Calculated properties

DFT-LDA predicts that Ti3N2P2 [P21/m] has a density of states within about 0.4 eV of the Fermi energy of 0.210 states/eV per atom.

vdW-DF-C09 predicts that FeCoNi2 [F-43m] has a density of states within about 0.2 eV of the Fermi energy of 1.124 states/eV per atom, a mean Fermi velocity ⟨vF⟩ of 2.222 10⁵ m/s, a spin polarization near EF of -65.39 % and a largest local magnetic moment (spin contribution) of 2.678 μB.

GGA-PBE gives Sn3GeO8 [Cmmm, orthorhombic] (-3% uniaxial strain along [001], other dimensions held) an effective mass of electrons of 0.20 m₀.

GGA-PBEsol predicts that CoAg [P-6m2, hexagonal] has an E_f of 0.47 eV atom⁻¹.

DFT-LDA predicts that lithium niobite [P63/mmc, hexagonal] (remark: doubtful) has an effective mass of electrons of 1.72 m₀.

rVV10 gives molybdic anhydride-II [P21/m, monoclinic] (+0.8% uniaxial strain along [010]) an atomic volume of 12.9 Å3/atom. As measured, unstrained MoO3 (Pnma) has a volume of 12.68 Å³/atom (diffraction).

PET-MAD-S 1.6+D3(BJ) (machine-learned potential) predicts that Bi3SbSe3Te3 [R3m] (remark: without LO-TO splitting) has a maximum zone-center phonon frequency (no LO-TO splitting) of 183 cm⁻¹.

GGA-PBEsol gives cubic perovskite caesium lead fluoride (+1.5% uniaxial strain along [001], other dimensions held) a hole effective mass (harmonic mean over directions) of 0.326 m₀, a strain energy of 0.983 meV/atom and a longitudinal stress in uniaxial tension (+) or compression (−) of 1.291 GPa.

GGA-PBE predicts that Zr2Cd [I4/mmm] has an atomic volume of 22.4 Å3/atom.

r²SCAN gives TiRuNi2Si8 [P2/m] (at 6 GPa) a longest Ru–neighbour distance in the first coordination sphere of 2.647 Å and a relative volume change of -3.528 %.

GGA-PBEsol predicts that SiSn [Cm, monoclinic] (+1.5% shear strain between [100] and [010]) has a calculated energy gap of 0.00 eV.

MACE-MPA-0+D3(BJ) (machine-learned potential) gives carbon dioxide [I-42d, tetragonal] an E_f of -1.11 eV atom⁻¹.

PBE+U predicts that Mg3FeCr8O16 [Cm] has a total magnetic moment per atom of 0.14 μB/atom.

HSE gives a freestanding sheet of ScSnSbSe4 a calculated energy gap of 1.05 eV.

r2SCAN+rVV10 predicts that MgCu2 [I4/mmm, tetragonal] (+1.5% uniaxial strain along [100]) has a density of states within about 0.2 eV of the Fermi energy of 0.308 states/eV per atom and a mean Fermi velocity ⟨vF⟩ of 10.86 10⁵ m/s.

rigid-ion Morse (force field) predicts that zirconium(IV) silicate [F-43m, cubic] (on the lattice of TiSiO4) has an elastic stiffness coefficient c11 of 205.6 GPa, an elastic stiffness coefficient c12 of 256.5 GPa and an elastic stiffness coefficient c44 of -39.66 GPa.